Computed values

Crystal; Space group; Method; Result; experimental value
ZrPt9Sb2 (zirconium platinum antimonide); P4/mmm; r2SCAN; "number of electrons in occupied 4d states per Zr atom 2.9; E_F-referenced center of mass of the occupied Zr 4d partial DOS -4.01 eV; number of electrons in occupied 5d states per Pt atom 9.0; E_F-referenced center of mass of the occupied Pt 5d partial DOS -3.47 eV; number of electrons in occupied 5s states per Sb atom 1.7; E_F-referenced center of mass of the occupied Sb 5s partial DOS -10.16 eV"; -
AgRhF6; P-1; r2SCAN shifted to the HSE06 gap; "n_∞ 2.83; ε_inf 8.02; real refractive index (589 nm) 1.84; long-wavelength Δn 0.858; optical birefringence at 589 nm 0.922; photon energy hν at the 1 per micron onset of direct absorption 1.58 eV"; -
NaHgMnCl5 (sodium mercury manganese chloride); C2/c; r2SCAN+U+rVV10; "d_NN(Mn–Cl) 2.35 Å; d_NN(Hg–Cl) 2.56 Å; d_NN(Na–Cl) 2.80 Å"; -
PbHoInBr6 (lead holmium indium bromide); P-31c; r2SCAN+rVV10; "number of electrons in occupied 5p states per In atom 0.8; number of electrons in occupied 4p states per Br atom 5.4; band center ε_4p − E_VBM of occupied Br states -2.40 eV"; -
B1 Ca1 O5 W1; C2/c; r2SCAN+U; atomic volume 11 Å³ per atom; -
La2MgTiO6; R-3; r2SCAN; atomic volume 12 Å³ per atom; La2MgTiO6 (P21/c): volume 12.10 Å³/atom (diffraction)
Nb3 O24 P6 Te1; R3; r2SCAN; "number of electrons in occupied 4d states per Nb atom 2.4; band center ε_4d − E_VBM of occupied Nb states -7.13 eV; number of electrons in occupied 3p states per P atom 1.0; band center ε_3p − E_VBM of occupied P states -8.50 eV; number of electrons in occupied 5s states per Te atom 1.7; band center ε_5s − E_VBM of occupied Te states -10.76 eV"; -
Ti6Ir7Ga16 intermetallic; Fm-3m; r2SCAN; "average Bader volume of Ti 11.8 Å^3; average Bader volume of Ir 22.1 Å^3; average Bader volume of Ga 13.8 Å^3"; -